DFT results

- Zn2Al5 (C2/m), In substituting for Zn, under +1.5% of biaxial strain in the (001) plane ({311} on the underlying cubic axes), 1 in 10: DFT (r2SCAN) (remark: doubtful: it includes the strain energy of another functional's geometry) substitution energy E_sub 0.31 eV
- (110)-oriented intermetallic FeCoNi₂ surface (Pmmm), 6.0 Å film: DFT (r2SCAN) mean density of states in a window of roughly ±0.2 eV centred on E_F 0.724 states/eV per atom, spin polarization near the Fermi level -62.63 %, max. atomic spin moment m_s 3.088 Bohr magnetons
- Hf2ZrS6 (C2/m): optB88-vdW (remark: doubtful: it includes the strain energy of another functional's geometry) ΔH_f -1.79 eV/atom
- yttrium scandium oxide (YScO₃) (P3m1): HSEsol calculated energy gap 5.22 eV [expt.: YScO3 (amorphous): band gap 6.0 eV (film)]
- intermetallic TiPt₈ (I4/mmm): DFT (r2SCAN) mean density of states in a window of roughly ±0.4 eV centred on E_F 0.780 states/eV per atom
- InGa2Al3N6 (Pm), neutral N-on-Al antisite (site 3 of 3), 24-atom cell, from the pure elements: DFT (LDA) (remark: doubtful: it includes the strain energy of another functional's geometry) defect formation energy 8.58 eV
- (110)-oriented intermetallic LiCa₂Mg surface (Fm3̄m), 5.6 Å film: DFT-PBE mean density of states in a window of roughly ±0.2 eV centred on E_F 1.161 states/eV per atom
- TaVO5 (P21/m): DFT (r2SCAN) atomic volume 12.9 Å^3/atom [expt.: TaVO5 (Pnma): volume 16.19 Å³/atom (diffraction)]
- Sn₂SiGeSe₈ (P1̄): DFT-PBEsol mean density of states in a window of roughly ±0.4 eV centred on E_F 0.249 states/eV per atom
- nickel silicide (NiSi) (Pmmn), (100) facet, 17.7 Å film: DFT-PBEsol specific surface energy 1.78 J/m2
- titanium vanadium oxide (TiVO₄) (Cmmm), neutral Va_Ti defect, 24-atom cell, from the pure elements: RPBE (remark: doubtful: it includes the strain energy of another functional's geometry) defect formation energy 7.36 eV
- (010)-oriented Bi₄S₃Te₃ surface (Cm), 6.3 Å film: RPBE+D3 (remark: doubtful: the cell's symmetry or starting geometry may have kept it from a lower structure) electron affinity 4.13 eV
- B8 MgTe: DFT (r2SCAN) atomic volume 26.3 Å^3/atom [expt.: MgTe (P63mc): volume 32.42 Å³/atom (diffraction)]
- MgZnO2 (P3m1), (11-20) surface, 9.8 Å film: DFT-PBEsol calculated energy gap 2.09 eV [expt.: MgZnO2 (alloy, P63mc): band gap 4.5 eV (film)]
- gallium yttrium nitride (GaY₂N₃) (P3m1), neutral v_Y defect (site 1 of 4), 36-atom cell: DFT-PBEsol net spin magnetic moment per cell 2.978 Bohr magnetons, max. atomic spin moment m_s 0.452 Bohr magnetons
- intermetallic Ag₂CuAl₂ (C2/m): DFT-PBE atomic volume 15.6 Å^3/atom
- hafnium titanium nitride (HfTi₃N₂) (Amm2), (010) facet, 10.4 Å film: rev-vdW-DF2 mean density of states in a window of roughly ±0.2 eV centred on E_F 0.761 states/eV per atom
- strontium zirconium titanium oxide (Sr₂ZrTiO₆) (Fm3̄m): HSE06+D3(BJ) calculated energy gap 4.01 eV
- nickel arsenide (NiAs₂), slab cut parallel to the (111) plane, about 10 Å thick: DFT-PBE (remark: doubtful) mean density of states in a window of roughly ±0.2 eV centred on E_F 0.454 states/eV per atom
- TiNbO4 (P-421m): DFT (r2SCAN) (remark: doubtful) mean density of states in a window of roughly ±0.4 eV centred on E_F 0.403 states/eV per atom, spin polarization near the Fermi level 70.79 %
- (110)-oriented thortveitite-type Mg₂As₂O₇ surface (C2/m), 15.3 Å film: HSE06@PBE ionization potential 9.02 eV
- Co2I3Cl, sheet: optB86b-vdW (remark: doubtful: it includes the strain energy of another functional's geometry) mixing energy relative to isostructural CoCl₂ and CoI₂ sheets 25.00 meV/atom
- NiAg (R-3m), (10-10) surface, 5.4 Å film: PET-OMAD-S (machine-learned potential) specific surface energy 1.42 J/m2
- TiSi, (100) film, about 7 Å thick, with Hf for the outermost Ti: DFT-PBE work function φ 3.66 eV
- Al₃Ga₅N₃Sb₄As (P3m1): DFT (LDA) (remark: doubtful: the cell and its end members may not have kept one structure) ΔH_mix relative to Ga₅Al₃N₃As₅ (P3m1) and Ga₅Al₃N₃Sb₅ (P3m1) 10.70 meV/atom
- half-Heusler PdScSb (F4̄3m): MACE-MPA-0 (machine-learned potential) atomic volume 21.5 Å^3/atom
- PdNiSi (P-62m), (10-10) surface, 15.9 Å film: DFT (r2SCAN) mean density of states in a window of roughly ±0.2 eV centred on E_F 0.287 states/eV per atom
- intermetallic Ti₂Cu (I4/mmm), Au_Cu defect, 20% Au: SCAN mean density of states in a window of roughly ±0.4 eV centred on E_F 0.669 states/eV per atom
- tantalum phosphide (TaP) (P6̄m2), (112̄0) facet, 6.6 Å film: DFT-PBE work function φ 4.22 eV
- ZrGe₂Si₃N₈ (Pm), neutral v_N defect (site 8 of 8), 42-atom cell, from the pure elements: r2SCAN+rVV10 (remark: doubtful: it includes the strain energy of another functional's geometry) defect formation energy 3.27 eV
- Sn6SiGe3 (Pm): PET-OMat-S (machine-learned potential) ΔH_f 0.06 eV/atom
- barium platinum silicide (BaPtSi₃) (I4mm), (100) facet, 8.8 Å film: DFT (LDA) work function φ 3.59 eV